ReW$_{3}$Se$_{8}$ (#187) by PBE+D3(BJ) => lowest Γ-point phonon frequency excluding acoustic modes (imaginary reported as negative) 18.87 1/cm
GaInPAs (#156), -1.6% biaxial strain in the (0001) plane by GGA-PBEsol (remark: without LO-TO splitting) => top zone-centre optical mode 322 1/cm
HfCsF$_{3}$ (#221) by LDA => volume 16 Å³/atom
Ga2AlP2Sb (P3m1) by SevenNet-0 (machine-learned potential) => Voigt–Reuss–Hill shear modulus 24.17 GPa, Hill-averaged Young's modulus 64.52 GPa, C$_{11}$ 98.75 GPa, C$_{12}$ 47.35 GPa, C$_{13}$ 45.10 GPa, C$_{33}$ 114.9 GPa
Cu2MgSnS4 (I-4) by GGA-PBEsol => computed band gap 0.2 eV; vs measured: Cu2MgSnS4 (I-4): band gap 1.55 eV (film, optical absorption)
CoAg (P-6m2), -3.6% uniaxial strain along [11-20] by r²SCAN => magnetization M 0.9 μ_B/atom
Zn$_{2}$Cd$_{2}$S$_{3}$Se (#156) by PBE+D3 => direction-averaged hole mass m$_{h}$ (harmonic mean) 0.375 m0
wurtzite gallium monophosphide (#186), +0.8% uniaxial strain along [11-20] by GGA-PBEsol => lowest Γ-point phonon frequency excluding acoustic modes (imaginary reported as negative) 73.15 1/cm
PtO2, sheet, +1.6% biaxial strain in its plane by rSCAN => total energy per atom referenced to zero strain 7.828 meV/atom, mean in-plane 2D stress (positive = tensile) 2.924 N/m
VZrBa$_{2}$S$_{6}$ (#164) by SevenNet-l3i5 (machine-learned potential) => volume 24 Å³/atom
cassiterite (tin(IV) oxide) by SevenNet-0 (machine-learned potential) => volume 13 Å³/atom; vs measured: volume 11.91 Å³/atom (diffraction)
LaCuOSe (lanthanum copper oxyselenide) (#129), on the lattice of LaCuOS by r²SCAN => average nearest-neighbor distance ⟨d$_{NN}$⟩ 2.403 Å, average distance from the Se site to its 4 nearest neighbors 2.462 Å